Calculated properties

Task: estimate the DFT (PBEsol) result for Na2AlH5 (No. 123).
Answer: static dielectric constant ε0 10.3

Task: estimate the DFT (r2SCAN) result for HfGeSe4 (No. 88).
Answer: density of electronic states g(E) within roughly 0.4 eV on either side of the Fermi level 0.230 states/eV per atom

Task: estimate the DFT (PBEsol) result for Ba2Zn4Al2SiGe (No. 38).
Answer: lowest optical phonon frequency at Γ (imaginary shown as negative) 53.37 cm^-1

Task: estimate the DFT (r2SCAN) result for V2IrC (No. 160).
Answer: lattice parameter a 2.835 Å, cell parameter along the c axis 19.62 Å, density 11.16 g cm⁻³, average distance from each atom to its closest neighbor 2.160 Å, smallest first-neighbour distance of iridium 2.663 Å and distance from iridium to the furthest atom in its first coordination sphere 2.835 Å

Task: estimate the hybrid DFT (HSE06) result for NaBiS2 (No. 166).
Answer: calculated band gap 1.84 eV
In the lab, NaBiS2 (alloy, Fm-3m) shows a band gap of 1.4 eV (nanostructure, optical absorption).

Task: estimate the DFT (r2SCAN) result for B1 CaTe.
Answer: average high-frequency dielectric constant 5.881, long-wavelength refractive index n∞ averaged over polarisation directions 2.425 and birefringence (ne − no) 0.000

Q: What does DFT (LDA) give for AuAlO2 (No. 33)?
A: The orientationally averaged effective hole mass (harmonic average) is 1.809 mₑ.

Q: What does DFT (PBEsol) give for MgZn2S2Se (I-4m2)?
A: The lattice parameter a is 3.922 Å, the cell parameter along the c axis is 16.67 Å, the density is 3.861 g cm⁻³ and the average distance from each atom to its closest neighbor is 2.375 Å.